## VTa2NbO8 [Cmm2], (001) plane strained biaxially by +1%
SevenNet-0 (machine-learned potential) results
volume: 12 Å³ per atom

## YMn6Sn6 [P6/mmm], -1.2% uniaxial strain along [0001]
GGA-PBE results
volume: 18 Å³ per atom

## Pb3HfTi2O9 [Cmmm]
GGA-PBEsol results
volume: 13 Å³ per atom

## SrCaFe4O8 [Imm2]
PBE+U results
volume: 14 Å³ per atom

## tin carbide [P63mc], uniaxial [1-100] strain of +1.5%
GGA-PBEsol results
volume: 16 Å³ per atom

## zirconium titanate [P21/m], at 9 GPa
CHGNet 0.3.0 (machine-learned potential) results
volume: 11 Å³ per atom

## BaSrZr2O6 [P4/mmm], (001) plane strained biaxially by +1%
GGA-PBEsol results
volume: 15 Å³ per atom

## TlSbPF [R3m], +1.5% uniaxial strain along [1-100]
LDA results
remark: doubtful: it relaxed to a cell whose proportions differ from the given one's by over 8%
volume: 22 Å³ per atom

## niobium diarsenide [Pa-3]
PET-MAD-S 1.6 (machine-learned potential) results
volume: 21 Å³ per atom
measured: NbAs2 (C2/m): volume = 18.01 Å³/atom (295 K, diffraction)

## AuAgSn3 [C2]
MACE-MPA-0 (machine-learned potential) results
volume: 24 Å³ per atom

## L12 TiPt3 [Pm-3m], -2.4% biaxial strain in the (001) plane
r²SCAN results
volume: 15 Å³ per atom
measured: unstrained TiPt3 (Pm-3m): volume = 14.80 Å³/atom (diffraction)

## PbSrZr2O6 [P4/mmm]
LDA results
volume: 14 Å³ per atom

## ZnTiIr2 [Fm-3m], (111) plane strained biaxially by -1.6%
PET-OMAD-S (machine-learned potential) results
volume: 14 Å³ per atom

## tantalum dioxyfluoride [P42/mmc]
PET-OMat-S (machine-learned potential) results
volume: 15 Å³ per atom

## wolframite-type scandium tantalate [P2/c], (001) plane strained biaxially by -4.5%
PET-MAD-S 1.6+D3(BJ) (machine-learned potential) results
volume: 11 Å³ per atom

## Ge4Si3 [R3m]
GFN1-xTB (tight binding) results
volume: 23 Å³ per atom

## rock-salt indium arsenide [Fm-3m]
optB88-vdW results
volume: 24 Å³ per atom
measured: InAs (F-43m): volume = 27.79 Å³/atom (diffraction)

## TaNbO4 [P21/c]
r²SCAN results
volume: 12 Å³ per atom

## Ag2CdPb [F-43m]
PET-OMat-S (machine-learned potential) results
volume: 22 Å³ per atom

## V2TaMoO8 [Cmmm], uniaxial [100] strain of -2.25%
GGA-PBE results
volume: 11 Å³ per atom

## Ba2ScTaO6 [P4/mmm], P4/mmm-type order, 33% pairs of dissimilar atoms
GGA-PBEsol results
volume: 14 Å³ per atom

## L12 Cu3Ag [Pm-3m], +1% biaxial strain in the (001) plane
PET-OMat-S (machine-learned potential) results
volume: 13 Å³ per atom

## PdNi3Ge2Si2 [Pm], (001) plane strained biaxially by -1%
GGA-PBE results
volume: 14 Å³ per atom

## WMo2 [C2/m], +2% biaxial strain in the (001) plane
GGA-PBEsol results
volume: 16 Å³ per atom

## NbO2 [I41/amd]
SevenNet-0 (machine-learned potential) results
volume: 13 Å³ per atom
measured: NbO2 (I41/a): volume = 11.69 Å³/atom (diffraction)

## Al3V3As8 [R3]
GGA-PBEsol results
volume: 24 Å³ per atom

## NaAuTe [P63/mmc]
vdW-DF results
volume: 28 Å³ per atom
measured: volume = 25.54 Å³/atom (diffraction)

## TaNbC2 [R-3m], (0001) plane strained biaxially by +2.4%
GGA-PBE results
volume: 12 Å³ per atom

## SiGe [R-3m]
r²SCAN results
volume: 21 Å³ per atom

## InBP2 [P-4m2]
PET-OMAD-S (machine-learned potential) results
volume: 18 Å³ per atom

## PtNi3Ge4 [Pm]
GGA-PBE results
volume: 15 Å³ per atom

## GaAlSb2 [R3m], (0001) plane strained biaxially by +1%
GGA-PBE results
volume: 31 Å³ per atom